First-principles data

Formula; Space group; Case; Theory; Remark; Result; measured
RuNi3SiGe; P-6m2; -; rSCAN; -; calculated band gap 0.00 eV; -
Ca8Bi3PO2; Amm2; -; HSE06; -; calculated band gap 1.66 eV; -
Ba4AsTe2I; I4/mmm; -; mBEEF; -; mean electron effective mass 0.41 electron masses; -
ordered Ge0.875Si0.125; P-4m2; -; WC; doubtful: the gap is so narrow that the bands may be crossed or inverted; calculated smallest direct gap 0.281 eV; -
C28H24N2O4S4; P-1; at 1.5 GPa; optB88-vdW; -; mean electron effective mass 1.81 electron masses; -
In2Ga2NSb3; R-3m; -; HSE06; -; formation energy 0.29 eV per atom; -
intermetallic GdCu2Al3; P6/mmm; -; HSE06; -; net magnetic moment 1.20 μB per atom; -
C6H4BClF3NO2; C2/c; -; r2SCAN+D3(BJ); -; calculated smallest direct gap 4.173 eV; -
thallium iron molybdenum oxide TlFeMo2O8; P-3m1; -; PBE+U; -; largest spin moment on one atom 4.350 μB; -
Li3NbS2Se2; Cmm2; biaxial ε_∥ = -1.6%, (100) plane; HSE06; -; "lattice constant a 8.597 Å; lattice constant b 8.847 Å; lattice constant c 6.081 Å; density 2.411 g/cm³; mean distance to the nearest neighbour 2.383 Å; shortest distance from Nb to its first shell of neighbours 2.258 Å"; -
intermetallic NaAg6Sn2; P4/mmm; -; PBEsol; -; "elastic constant C33 71.91 GPa; elastic constant C44 19.56 GPa; Poisson's ratio (Hill average) 0.383; longitudinal speed of sound in a polycrystal 3.115 km/s; transverse speed of sound in a polycrystal 1.355 km/s; elastic Debye temperature 166.6 K"; -
Nb4MoSi3C8; P3m1; biaxial ε_∥ = +1.6%, (0001) plane; r²SCAN; -; "energy relative to the unstrained cell 7.104 meV/atom; mean in-plane stress, positive in tension 5.711 GPa"; -
ThSi2-type YSi2; -; -; HSEsol; -; density of states within about 0.2 eV of the Fermi level 0.344 states/eV per atom; -
Mg2CdZn4O7; R3m; -; HLE17; -; calculated band gap 1.75 eV; -
intermetallic WCrPd6; Pmm2; constrained to the WCrNi6 lattice; HSE06; -; net magnetic moment 0.00 μB per atom; -
C6H2Cl2O4; P21/c; biaxial ε_∥ = -2%, (001) plane; r2SCAN+D3(BJ); -; volume 12.0 Å³ per atom; unstrained C6H2Cl2O4 (P21/c): volume = 12.31 Å³/atom (100 K, diffraction)
hexagonal GaS; -; -0.75% [11-20] uniaxial strain; rev-vdW-DF2; -; volume 21.6 Å³ per atom; unstrained GaS (P63/mmc): volume = 21.57 Å³/atom (diffraction)
titanium cadmium bromide Ti2CdBr4; C2/m; -; r2SCAN+rVV10; -; "density 4.517 g/cm³; mean distance to the nearest neighbour 2.710 Å; lattice constant a 18.65 Å; lattice constant b 3.380 Å; lattice constant c 6.157 Å; β of the conventional cell 90.85 °"; -
calcium scandium sulfide Ca2Sc3S6; C2/m; -; LDA; -; calculated band gap 0.00 eV; -
calcium titanium chloride CaTiCl5; C2/c; -; r2SCAN+D3(BJ); -; volume 25.9 Å³ per atom; -
magnesium cadmium zinc selenide Mg2CdZn2Se5; I-4m2; -; HSE06; -; calculated band gap 2.46 eV; -
intermetallic IrPt4Ag3; P3m1; biaxial ε_∥ = +1%, (0001) plane; PBEsol; -; volume 15.6 Å³ per atom; -
strontium aluminum germanide SrAlGe; P-6m2; -; PBEsol; -; "density 4.183 g/cm³; mean distance to the nearest neighbour 2.783 Å; lattice constant a 4.283 Å; lattice constant c 4.677 Å; mean distance from the Sr site to its 12 nearest neighbours 3.404 Å"; a = 4.294, c = 4.744 Å (X-ray diffraction)
GeSn3S7Se; R3m; -; HSE06; -; calculated smallest direct gap 1.517 eV; -